Calculated properties

Crystal & Symmetry & Method & Volume per atom [Å3/atom] & experiment \\
\hline
InCl & P6$_{3}$/mmc, #194 & DFT (PBE) & 41.2 & InCl (P213): volume = 29.56 Å³/atom (diffraction) \\
Rh$_{2}$TeBr$_{5}$ & P$\bar{1}$, #2 & r2SCAN+D4 & 25.8 & - \\
Y$_{2}$Cu$_{9}$Al$_{8}$ & R$\bar{3}$m, #166 & DFT (PBE) & 15.1 & - \\
ZrCoSi$_{2}$ & Cmcm, #63 & DFT (PBE) & 14.8 & - \\
Mn$_{2}$O$_{3}$ & Ia$\bar{3}$, #206 & r2SCAN+U & 10.6 & volume = 10.45 Å³/atom (diffraction) \\
PrTmF6 & Fm-3m & DFT (PBE) & 22.4 & - \\
CaHfF$_{6}$ & Fm$\bar{3}$m, #225 & r2SCAN meta-GGA & 19.2 & - \\
NaBiO$_{3}$ & Pnna, #52 & r2SCAN meta-GGA & 13.9 & NaBiO3 (R-3): volume = 14.31 Å³/atom (diffraction) \\
4H-ZnS & - & DFT (PBE) & 20.2 & volume = 19.81 Å³/atom (4-layer polytype, diffraction) \\
CmWO$_{3}$N & P$\bar{1}$, #2 & r2SCAN+rVV10 & 13.1 & - \\
Rb$_{2}$Pd$_{3}$Se$_{4}$ & Fmmm, #69 & r2SCAN+rVV10 & 26.3 & - \\
SrCaPd & Pnma, #62 & r2SCAN meta-GGA & 29.8 & - \\
BaSrOs$_{2}$O$_{6}$ & P4/mmm, #123 & r2SCAN meta-GGA & 12.7 & - \\
CsCr3Se3 & P63/m & DFT (PBE) & 24.1 & - \\
Rh$_{2}$SbTe$_{2}$ & C2/m, #12 & r2SCAN+rVV10 & 21.9 & - \\
Li9Zr2N6 & C2 & r2SCAN meta-GGA & 11.1 & - \\